At the r2SCAN+U level, BaCa3Ni4(SO4)8 (C2, no. 5) shows a shear modulus of 38 GPa and a Young's modulus of 96 GPa.
At the r2SCAN level, BiAuO2 (P21/m) shows an electronic permittivity of 6.70, a lowest optical vibration at Γ of 57 cm⁻¹ and a highest vibration at Γ, with the longitudinal shift of 648 cm⁻¹.
According to an optimally tuned hybrid, P4O6 (P21/m, no. 11) has a theoretical band gap of 6.78 eV.
According to HSE06, Li2ZnSnS4 (Pc, no. 7) has a theoretical least direct gap of 3.38 eV. When it is measured, the band gap is 2.87 eV (powder, diffuse reflectance).
At the r2SCAN level, interstitial B in V3C2 (Cmcm) shows a change of the cell's net moment with one B atom added of 0.00 μB.
At the r2SCAN+rVV10 level, orthorhombic SnSe (Pnma, no. 62) shows a density of 6.04 g/cm³, an energy above competing phases of -91 meV/atom and a cohesive energy of 3.56 eV/atom. Experimentally, it has a density of 6.18 g/cm³ (theoretical (fully dense) density) and a cohesive energy of 619 kJ/mol (heats of formation).
At the r2SCAN level, the (111) surface of Ni2HfGe (Fm-3m) (no spin) shows a work function of 4.85 eV.
At the r2SCAN level, LiGdCu2P2 (P-3m1) (remark: the magnetic order is undecided) shows a largest atomic moment of 7.01 μB, a magnetisation of 0.90 T, a size of the spin polarisation at Fermi level of 64 % and a lead of parallel spins over the best other order of 2 meV per magnetic atom.
At the HSE06+D3 level, Ag2HgSnTe2Se2 (P1, no. 1) shows a magnetic moment of 0.00 μB/atom.
According to r2SCAN, the (10-12) facet of MgHf2N3 (P-3m1, no. 164) has a work function of 2.11 eV.
At the r2SCAN level, NiIrGe2 (P21/m, no. 11) shows a shear modulus of 80 GPa and a Young's modulus of 208 GPa.
According to r2SCAN, MnCu8 (I4/mmm, no. 139) has a density of 8.78 g/cm³, an energy above competing phases of 20 meV/atom, a cohesive energy of 3.82 eV/atom and a states at Fermi level of 0.36 per eV per atom.
According to r2SCAN, IrB2 (Pmmn, no. 59) has a density of 12.43 g/cm³, an energy above competing phases of 59 meV/atom, a cohesive energy of 6.62 eV/atom and a states at Fermi level of 0.26 per eV per atom.
According to r2SCAN, Y11Mg9Cu4 (Cmmm, no. 65) (remark: the magnetic order is undecided) has a largest atomic moment of 0.16 μB, a magnetisation of 0.00 T, a size of the spin polarisation at Fermi level of 0.00 % and a lead of parallel spins over the best other order of 0.0 meV per magnetic atom.
According to r2SCAN, Ba2Pd3 (Cmcm, no. 63) has a shear modulus of 17 GPa and a Young's modulus of 46 GPa.
According to r2SCAN+rVV10, K2AuI (P21/m, no. 11) has a shear modulus of 8 GPa and a Young's modulus of 22 GPa.